- Ga<sub>2</sub>SnO<sub>4</sub> in Ama2, applied [001]–[100] shear of +2.25%: LDA calculated electronic band gap 2.92 eV
- B2 AuLi: LDA electronic density of states near the Fermi level (within about 0.2 eV) 0.246 states/eV per atom, mean magnitude of the group velocity on the Fermi surface 11.18 10⁵ m/s
- ZrRbCsF<sub>6</sub> in P-3m1, P-3m1 atomic arrangement with 100% mixed pairs: PBEsol calculated electronic band gap 7.06 eV
- Pt<sub>4</sub>ZrY in F-43m, at a pressure of 15 GPa: PBEsol unit-cell edge length a 7.358 Å, ρ 16.01 g/cm^3, average nearest-neighbor distance ⟨d<sub>NN</sub>⟩ 2.750 Å
- PbGeSe<sub>2</sub> in P4/mmm: PW91 formation energy -0.34 eV/atom
- ordered NaTa<sub>0.5</sub>Nb<sub>0.5</sub>O<sub>3</sub> in Pmm2, at a pressure of 9 GPa: PBEsol (remark: doubtful) direction-averaged hole mass m<sub>h</sub> (harmonic mean) 1.559 m_e
- ordered GaAl<sub>0.5</sub>In<sub>0.5</sub>S<sub>3</sub> in Cm: SevenNet-l3i5 (machine-learned potential) isotropic shear modulus μ (Hill approximation) 16.20 GPa, Young's modulus E in the Hill approximation 40.14 GPa, Poisson's ratio (Voigt–Reuss–Hill average) 0.239, speed of sound (longitudinal, polycrystalline) 3.665 km s⁻¹, transverse acoustic velocity v<sub>T</sub> in polycrystalline form 2.147 km s⁻¹, Debye temperature Θ<sub>D</sub> from the average sound velocity 251.5 K
- CdI<sub>2</sub>, ultrathin sheet, -0.8% equibiaxial in-plane strain: PBE+D3 calculated electronic band gap 2.40 eV
- MoNbAs<sub>4</sub> in Cm, uniaxial [010] strain of -1.2%: PBEsol V/N 17.4 Å³ per atom
- VRb<sub>2</sub>PAs in Immm: SevenNet-0 (machine-learned potential) V/N 27.0 Å³ per atom
- cristobalite-like BPO<sub>4</sub>, under biaxial strain of -0.8% in the (001) plane: PBEsol unit-cell edge length a 4.350 Å, cell length c 6.703 Å, ρ 2.770 g/cm^3, average nearest-neighbor distance ⟨d<sub>NN</sub>⟩ 1.477 Å, d<sub>min</sub>(B–first shell) 1.465 Å, maximum first-shell B–neighbour separation r<sub>max</sub> 1.465 Å; vs measured: unstrained BPO4 (high-cristobalite type, I-4): a = 4.332, c = 6.64 Å (X-ray diffraction), density = 2.802 g/cm³ (X-ray density)
- Bi<sub>2</sub>Mg<sub>2</sub>Eu in P-3m1, under biaxial strain of +2.4% in the (0001) plane: PBEsol relative change in the (0001) interplanar spacing -1.872 %
- Nb<sub>2</sub>CN in R-3m: PBEsol unit-cell edge length a 3.121 Å, cell length c 61.23 Å, ρ 8.175 g/cm^3, average nearest-neighbor distance ⟨d<sub>NN</sub>⟩ 2.195 Å, d<sub>min</sub>(C–first shell) 2.191 Å, maximum first-shell C–neighbour separation r<sub>max</sub> 2.225 Å
- LuY<sub>2</sub>LaO<sub>6</sub> in Cm: PBE unit-cell edge length a 13.48 Å, unit-cell parameter b 3.545 Å, cell length c 6.760 Å, ρ 6.734 g/cm^3, average nearest-neighbor distance ⟨d<sub>NN</sub>⟩ 2.241 Å, conventional-cell β 116.2 deg
- NbZr<sub>2</sub>HfSe<sub>8</sub> in Pmm2: PBEsol V/N 22.6 Å³ per atom
- ZnCo in P-6m2, under biaxial strain of +1.5% in the (0001) plane: PBEsol lowest ω<sub>opt</sub>(Γ) (< 0 if imaginary) 137.1 cm-1
- Cd2STe in P3m1: PBEsol ρ 5.447 g/cm^3, average nearest-neighbor distance ⟨d<sub>NN</sub>⟩ 2.600 Å, unit-cell edge length a 4.352 Å, cell length c 7.147 Å, mean distance d<sub>avg</sub> of the 4 nearest atoms from the Cd site 2.676 Å
- MoPb<sub>2</sub>O<sub>5</sub> in C2/m, uniaxial [010] strain of -2%: r2SCAN unit-cell edge length a 14.36 Å, unit-cell parameter b 5.705 Å, cell length c 7.372 Å, ρ 7.069 g/cm^3, average nearest-neighbor distance ⟨d<sub>NN</sub>⟩ 1.973 Å, d<sub>min</sub>(O–first shell) 1.765 Å; vs measured: MoPb2O5 (C2/m): a = 14.222, b = 5.785, c = 7.326 Å (single crystal, single-crystal X-ray diffraction, on the paper's own axes); unstrained MoPb2O5 (C2/m): density = 7.1 g/cm³ (single crystal)
- ordered NbWS<sub>3.5</sub>Se<sub>0.5</sub> in P3m1, uniaxial [1-100] strain of +3%: PBE+D3(BJ) V/N 18.6 Å³ per atom
- Ca<sub>6</sub>As<sub>3</sub>Br<sub>2</sub>Cl in P31m: PBEsol V/N 30.3 Å³ per atom
- Cu<sub>4</sub>WTi in F-43m: EAM (force field) V/N 13.2 Å³ per atom
- Ni<sub>2</sub>Co<sub>3</sub>Si<sub>10</sub> in C2/m, under biaxial strain of +2.4% in the (001) plane: GFN1-xTB (tight binding) energy relative to the unstrained structure 6.854 meV atom⁻¹, average in-plane normal stress (+ tensile, − compressive) 3.104 GPa
- Pt<sub>2</sub>MoSi<sub>3</sub> in Pmc2<sub>1</sub>, under biaxial strain of +1% in the (001) plane: PBEsol maximum first-shell Mo–neighbour separation r<sub>max</sub> 2.940 Å, relative change in the (001) interplanar spacing -0.634 %
- Co2Ni3CuAl6 in Cm, -3% uniaxial strain along [001]: PBE electronic density of states near the Fermi level (within about 0.4 eV) 0.496 states/eV per atom, energy relative to the unstrained structure 7.704 meV atom⁻¹, uniaxial tensile stress (negative in compression) -6.970 GPa
- cubic BaZrO3 in Pm-3m, +1.6% biaxial strain in the (110) plane: PBE energy relative to the unstrained structure 6.662 meV atom⁻¹, average in-plane normal stress (+ tensile, − compressive) 4.484 GPa
- ordered BaZr<sub>0.5</sub>Ti<sub>0.5</sub>O<sub>3</sub> in Fm-3m, initially R3m: revPBE (remark: doubtful: it includes the strain energy of another functional's geometry) total energy with respect to the Fm-3m structure 0.03 meV atom⁻¹
- rock-salt ScN in Fm-3m, -2.4% uniaxial strain along [110]: PBEsol V/N 11.0 Å³ per atom; vs measured: unstrained ScN (Fm-3m): volume = 10.94 Å³/atom (diffraction)
- antiperovskite InSc<sub>3</sub>N in Pm-3m: SevenNet-l3i5 (machine-learned potential) V/N 17.9 Å³ per atom; vs measured: volume = 17.60 Å³/atom (diffraction)
- ordered Hg<sub>0.5</sub>Zn<sub>0.5</sub>Se in P3m1: r2SCAN V/N 26.1 Å³ per atom
- Hf3Zr2TiN6 in C2/m, +1.2% uniaxial strain along [001]: PBEsol V/N 11.3 Å³ per atom
- CdAg<sub>2</sub> in I4/mmm: LDA calculated electronic band gap 0.00 eV
- HfTa2W2C5 in Imm2, -1.2% uniaxial strain along [010]: r2SCAN unit-cell edge length a 3.156 Å, unit-cell parameter b 4.405 Å, cell length c 15.77 Å, ρ 14.66 g/cm^3, average nearest-neighbor distance ⟨d<sub>NN</sub>⟩ 2.202 Å, d<sub>min</sub>(W–first shell) 2.197 Å